First-principles data

## rhombohedral TaGe2Sb [R3m, No. 160], (11-20) surface plane, 5.5 Å thick
GGA-PBEsol results
average nearest-neighbor distance: 2.634 Å
separation of the film's two opposite outermost atomic planes: 4.469 Å
shortest interatomic distance d_min: 2.524 Å

## hexagonal LiBaPdH3 [P6_3/mmc, No. 194]
WC results
formation energy: -0.49 eV per atom

## rhombohedral ordered PbS0.8Se0.2 [R-3m, No. 166], (11-20) surface plane, 6.4 Å thick
BLYP results
remark: doubtful: the gap is so narrow that the bands may be crossed or inverted
theoretical bandgap energy: 0.02 eV

## TaNb3As4O20 [Pm]
SevenNet-0+D3(BJ) (machine-learned potential) results
atomic volume: 16.2 A^3/atom

## chalcopyrite CuInSe2 [I-42d], (110) surface, 8.2 Å film
GGA-PBE results
remark: doubtful: it includes the strain energy of another functional's geometry
E_surf: 0.35 J/m^2

## rhombohedral ordered InSe0.5S0.5 [R3m, No. 160], free-standing 2D crystal, 1L nanosheet
r2SCAN+D3(BJ) results
remark: doubtful
conduction band minimum below the vacuum level: 4.41 eV

## trigonal ordered Ga0.5Al0.5As0.5Sb0.5 [P3m1, No. 156], (11-20) surface plane, 4.2 Å thick
GGA-PBEsol results
average nearest-neighbor distance: 2.465 Å
separation of the film's two opposite outermost atomic planes: 2.910 Å

## orthorhombic Sb2Se3 (antimony(III) selenide) [Pnma, No. 62]
DFT-LDA results
atomic volume: 26.1 A^3/atom
expt.: volume 26.92 Å³/atom (diffraction)